With GGA-PBE, we obtain for HfTiO4 (space group Pmn21) a volume per atom of 11.7 Å^3/atom.
Calculations on fluorite-type SiO2 with r²SCAN yield a formation energy of -1.67 eV per atom. Measurements on SiO2 (P3121) find a formation enthalpy of -910.9 kJ/mol (298 K, Kubaschewski thermochemical tables).
Calculations on the Mn-Fe-Pt-Ni compound MnFePtNi (space group Pmmm) (shear strain of +6.75% between the [100] and [010] directions) with SCAN yield a total magnetic moment per atom of 0.00 μ_B/atom.
Calculations on NbZrTaO6 (space group P3m1) with MACE-MPA-0 (machine-learned potential) yield a K0 of 264 GPa.
Calculations on CoNi2Si6 (cobalt nickel silicide) (space group I4/mmm) (under an applied pressure of 6 GPa) with GGA-PBE yield an electronic DOS in a window of about ±0.2 eV centered on the Fermi energy of 0.135 states/eV per atom.
With rev-vdW-DF2, we obtain for GeBi2SeTe3 (space group R3m) a formation energy of -0.21 eV per atom.
Calculations on ordered Mg0.6Cd0.4O (space group I4/mmm) (under biaxial strain of +1.2% in the (100) plane) with vdW-DF-cx yield a volume per atom of 11.6 Å^3/atom.
Calculations on Rb (space group Im-3m) with r²SCAN yield an electronic DOS in a window of about ±0.2 eV centered on the Fermi energy of 0.822 states/eV per atom, a Fermi-surface average of vF of 8.243 10⁵ m/s, an arithmetic mean of the Voigt and Reuss shear moduli of 1.00 GPa, a polycrystalline Young's modulus (Hill) of 2.66 GPa, a C11 of 3.20 GPa and a C12 of 2.37 GPa. In experiments on it, the shear modulus is 0.91 GPa (bcc), the Young's modulus is 2.35 GPa (bcc, 298 K), the C11 is 2.96 GPa (cubic, single crystal, 170 K) and the C12 is 2.5 GPa (cubic, single crystal, 170 K).
Calculations on a 2D sheet of GaSe (gallium selenide) (εxx = +1%, other strain components zero, x ∥ shortest lattice vector) with PW91 yield a computed band gap of 1.69 eV.
Calculations on NiBr2 (nickel bromide) (space group R-3m) with r²SCAN+rVV10 yield a lowest optical phonon frequency at Γ (imaginary shown as negative) of 107.8 cm⁻¹.
With GGA-PBE, we obtain for fcc Ti (under an applied pressure of 2 GPa) a computed band gap of 0.00 eV. Experiment gives Ti (P63/mmc) at ambient pressure a band gap of 0 eV (a metal, no gap).
With GGA-PBE, we obtain for ScAlN2 (space group I41/amd) a formation energy of -1.44 eV per atom.